Simulation summary

* Co₂Fe₂MnNi₇ (space group Pmmm): DFT (LDA) calculated band-gap energy 0.0 eV
* wurtzite ZnO (space group P63mc): GW (G₀W₀@PBE) calculated band-gap energy 1.8 eV; vs observed: band gap = 3.44 eV
* hollandite-type KO₈Ru₄, [001] axis strained uniaxially by +1%: DFT-PBE calculated band-gap energy 0.0 eV
* GeSi (space group R3̄m): DFT (LDA) calculated band-gap energy 0.3 eV; vs observed: Si0.5Ge0.5 (alloy, amorphous): optical gap = 1.45 eV (film, hydrogenated a-Si,Ge:H, about 50 at.% Ge, glow discharge, Tauc plot)
* V2PbGe (space group Pmmm): WC calculated band-gap energy 0.0 eV
* tetragonal KNbO₃: PBE0@PBE calculated band-gap energy 4.2 eV
* Al₂SSe (space group P6̄m2), P6̄m2-ordered, unlike-pair fraction 0%: HSE06@PBE calculated band-gap energy 2.0 eV
* AgBr, sheet: DFT-PBEsol calculated band-gap energy 1.8 eV
* SSe₂TeW₂ (space group P3m1), P3m1-ordered, unlike-pair fraction 10%: DFT (LDA) (remark: doubtful: the gap is so narrow that the bands may be crossed or inverted) calculated band-gap energy 0.1 eV
* BiLuO₃ (space group P3m1): DFT-PBE calculated band-gap energy 2.0 eV
* N₃Ta₂Ti (space group P6̄): TPSS calculated band-gap energy 0.0 eV
* Bi₂GeSb₂Te₇ (space group P3̄m1), [112̄0] axis strained uniaxially by -3%: DFT (LDA) (remark: doubtful: the gap is so narrow that the bands may be crossed or inverted) calculated band-gap energy 0.1 eV
* Na₉Sn₄ (space group Cmcm), +3% biaxial strain parallel to (001): DFT-PBEsol calculated band-gap energy 0.0 eV
* SnSi2O6 (space group C2), -2.4% biaxial strain in the (001) plane: DFT-PBEsol calculated band-gap energy 3.3 eV
* GaInN₂ (space group P4̄m2), (001) in-plane biaxial strain of -3%, no out-of-plane cell relaxation: DFT (r2SCAN) calculated band-gap energy 0.9 eV; vs observed: In0.5Ga0.5N (alloy, wurtzite, P63mc): band gap = 1.75 eV (film, 295 K, optical absorption)
* Mg2SiO4 (space group I4/mmm), at 10 GPa: GW (G₀W₀@PBE) calculated band-gap energy 6.3 eV; vs observed: Mg2SiO4 (forsterite, Pnma) at ambient pressure: band gap = 8.4 eV (single crystal)